Calculated properties

Task: estimate the r²SCAN+D3(BJ) result for W2ReS6 (Cm, No. 8).
Answer: average layer spacing d$_{avg}$ 6.130 Å

Task: estimate the HISS result for a (100) slab of HfZrZn$_{4}$ (Immm) (4.3 Å thin film).
Answer: calculated band-gap energy 0.00 eV

Q: What does HSE06 give for a (010) slab of Mo$_{3}$Ag (Cmmm) (4.3 Å thin film)?
A: The density of states N(E) averaged over approximately E$_{F}$ ± 0.2 eV is 0.594 states/eV per atom.

Task: estimate the HSE06 result for a neutral bromine-site vacancy in RbZn$_{2}$BO$_{3}$Br$_{2}$ (R32) (supercell of 36 atoms).
Answer: average outward relaxation of the first-neighbor shell around the defect -0.216 Å and maximum atomic displacement in the host lattice 0.216 Å

Task: estimate the r²SCAN+SOC result for a (100) slab of Mg$_{3}$Rh$_{2}$Zn$_{4}$ (C2/m) (4.2 Å thin film).
Answer: work function Φ 4.03 eV

Q: What does PBEsol give for LaCrO3 (R-3c) (remark: not the ground state)?
A: The net magnetization is 0.60 Bohr magnetons per atom.

Q: What does r2SCAN give for a neutral sulfur-site vacancy (next to 1 Ni and 2 Ta) in a sheet of NiTa$_{2}$S$_{6}$ (supercell of 27 atoms)?
A: The thickness d from the bottommost to the topmost atom is 3.566 Å, the average outward relaxation of the first-neighbor shell around the defect is 0.048 Å and the maximum atomic displacement in the host lattice is 0.403 Å.

Q: What does r²SCAN+rVV10 give for Cu3Nb2O8 (P-1) (remark: not the ground state)?
A: The maximum spin magnetic moment on a single atom is 0.684 Bohr magnetons.
When it is measured, the ordered moment is 0.89 μB (triclinic, polar helicoidal magnetic phase, powder, for Cu, 1.6 K).

Task: estimate the PBEsol result for a (001) slab of HfRhAs (Pnma) (11.3 Å thin film).
Answer: density of states N(E) averaged over approximately E$_{F}$ ± 0.2 eV 0.413 states/eV per atom

Task: estimate the PBEsol result for a neutral zinc-site vacancy (next to 3 Au, 4 Cu, 1 Ni and 6 Zn) in NiAuCu$_{2}$Zn$_{4}$ (R$\bar{3}$m) (supercell of 32 atoms).
Answer: density of states N(E) averaged over approximately E$_{F}$ ± 0.4 eV 0.323 states/eV per atom

Q: What does HSE06 give for nickel replacing cobalt in Li$_{2}$CoCrO$_{4}$ (P2/m) (1 out of 8)?
A: The M$_{tot}$ per cell is 1 Bohr magnetons and the maximum spin magnetic moment on a single atom is 2.816 Bohr magnetons.

Q: What does LDA give for iron replacing copper in Au$_{3}$Cu$_{2}$ (I4/mmm) (1 out of 10)?
A: The density of states N(E) averaged over approximately E$_{F}$ ± 0.4 eV is 0.403 states/eV per atom, the spin polarization near the Fermi level is -35.99 %, the M$_{tot}$ per cell is 3.158 Bohr magnetons and the maximum spin magnetic moment on a single atom is 2.842 Bohr magnetons.

Q: What does HSEsol give for MoPtNi$_{4}$ (F$\bar{4}$3m)?
A: The density of states N(E) averaged over approximately E$_{F}$ ± 0.4 eV is 0.618 states/eV per atom.

Q: What does r2SCAN give for calcium replacing tantalum in beta-TaNO (P2$_{1}$/c) (1 out of 8)?
A: The lattice parameter a is 5.215 Å, the unit-cell parameter b is 4.891 Å, the lattice parameter c is 5.323 Å, the mean distance between the dopant and its 7 nearest neighbours is 2.339 Å and the relative change in volume per atom is 4.004 %.

Q: What does r2SCAN give for tin replacing silicon (10-fold site) in Ce$_{5}$Si$_{3}$ (I4/mcm) (1 out of 12)?
A: The M$_{tot}$ per cell is 23.5 Bohr magnetons and the maximum spin magnetic moment on a single atom is 1.076 Bohr magnetons.

Q: What does MS-PBEl give for arsenic replacing phosphorus in a sheet of AgP$_{2}$F$_{12}$ (1 out of 6) (remark: doubtful: the average over energy may be far from the value at the Fermi level itself, and can even change the other way)?
A: The density of states N(E) averaged over approximately E$_{F}$ ± 0.4 eV is 0.189 states/eV per atom.

Task: estimate the OFR2 result for Sc$_{4}$ZrAg$_{3}$ (P4/mmm).
Answer: density of states N(E) averaged over approximately E$_{F}$ ± 0.4 eV 1.060 states/eV per atom

Task: estimate the mTASK result for MgAg2SiTe4 (I-42m) (remark: doubtful).
Answer: effective mass of electrons 0.26 m₀

Task: estimate the MACE-MPA-0 (machine-learned potential) result for BaCuO$_{2}$ (P3$_{1}$21).
Answer: elastic tensor component C$_{44}$ 33.22 GPa, Poisson's ratio from the Hill-averaged bulk and shear moduli 0.315, polycrystalline longitudinal elastic wave velocity v$_{l}$ 4.513 km s⁻¹, isotropic aggregate V$_{S}$ 2.346 km s⁻¹ and θ$_{D}$^el 305.5 K

Q: What does PBEsol give for Ti$_{4}$Pd$_{3}$Pt (Fmm2)?
A: The volume per atom is 15.1 Å3/atom.

Q: What does PBEsol give for a (0001)-oriented film of MnPt$_{2}$Ni$_{9}$ (around 12 Å thick, {111} surface in the parent cubic setting, substitutional Co on the outermost Ni sites)?
A: The work function Φ is 5.29 eV.

Task: estimate the PBEsol result for gallium replacing zinc (next to 4 Te) in Zn$_{4}$SeTe$_{3}$ (Pmm2) (1 out of 16).
Answer: calculated largest energy gap near the Fermi level 0.886 eV and calculated energy gap between occupied and unoccupied states 0.000 eV

Q: What does PET-MAD-S 1.6 (machine-learned potential) give for Ta$_{2}$Ru$_{3}$ (I4/mmm)?
A: The volume per atom is 15.7 Å3/atom.

Task: estimate the HISS result for a (11$\bar{2}$0) slab of YMnC$_{2}$ (P6$_{3}$/mmc) (5.0 Å thin film) (remark: doubtful: the cells may differ in a second way, such as a distortion that only some of them made, so their differences needn't come from the stated change).
Answer: density of states N(E) averaged over approximately E$_{F}$ ± 0.2 eV 0.169 states/eV per atom and spin polarization near the Fermi level -30.70 %

Task: estimate the HISS result for the (100) surface of TaNi4Ga (C2/m) (6.4 Å film).
Answer: density of states N(E) averaged over approximately E$_{F}$ ± 0.2 eV 0.364 states/eV per atom

Task: estimate the HSE06 result for TaW$_{3}$Mo (Fmm2).
Answer: density of states N(E) averaged over approximately E$_{F}$ ± 0.4 eV 0.345 states/eV per atom

Task: estimate the HSE06 result for MgAgCu$_{2}$ (I$\bar{4}$m2).
Answer: density of states N(E) averaged over approximately E$_{F}$ ± 0.4 eV 0.232 states/eV per atom

Task: estimate the PBEsol result for SrMg$_{2}$Y (P4/mmm).
Answer: enthalpy of formation -0.06 eV per atom

Q: What does PBEsol give for a (100) slab of YMnSiN (P4/nmm) (5.4 Å thin film)?
A: The average nearest-neighbor distance is 2.006 Å, the height difference between the highest and lowest nuclei in the film is 3.869 Å and the separation of the closest pair of atoms is 1.731 Å.

Q: What does SOGGA11 give for cadmium replacing titanium in Ti$_{3}$InN (R$\bar{3}$m) (1 out of 21) (remark: doubtful: it includes the strain energy of another functional's geometry)?
A: The ΔE$_{sub}$ is 2.60 eV.

Q: What does HSE06 give for BaFeN$_{3}$ (P$\bar{1}$)?
A: The maximum spin magnetic moment on a single atom is 0.731 Bohr magnetons.

Task: estimate the optB88-vdW result for a neutral Ir-on-La antisite in LaIrSbO (P4/nmm) (32-atom cell, from the pure elements) (remark: doubtful: it includes the strain energy of another functional's geometry).
Answer: E$_{f}$ 6.91 eV